First-principles data

## Cs₂ZrCl₄Br₂(110) slab in C2/m, 12.7 Å film
HSE06 results
theoretical band gap: 4.54 eV

## α-uranium trioxide in P3̄m1
r²SCAN+D3(BJ) results
theoretical band gap: 2.00 eV
measured: UO3 (P-3m1): band gap 2.26 eV (film, UV-vis spectroscopy)

## Zr₂Ti₂N₃(001) slab in C2/m, 10.2 Å film
HSE06 results
theoretical band gap: 0.00 eV

## YbSn₃, slab cut parallel to the (111) plane, about 11 Å thick
HSE06 results
remark: 4f levels left out
theoretical band gap: 0.00 eV

## RuIr₂NiAl₄(110) slab in P4mm, 8.4 Å film
HSE06 results
theoretical band gap: 0.00 eV

## ZrNiSi2 in Cmcm, (001) surface, 5.7 Å film
r²SCAN results
theoretical band gap: 0.00 eV

## Fe2PdNi6, (001) film, about 7 Å thick (on the ordered crystal's own axes)
r²SCAN results
theoretical band gap: 0.00 eV

## Zn4SnGeSi2As8 in P1
PBEsol results
theoretical band gap: 0.00 eV

## Hf2ZnIn, (110) film, about 8 Å thick, with Mg for the outermost In
r²SCAN results
theoretical band gap: 0.00 eV

## Sr₂Ag(001) slab in Pnma, 11.1 Å film
HSE06 results
theoretical band gap: 0.00 eV

## Cd4ZrSc3Bi4 in I-42m
BEEF-vdW results
theoretical band gap: 0.00 eV

## HfPt₇ in I4/mmm
vdW-DF3-opt2 results
theoretical band gap: 0.00 eV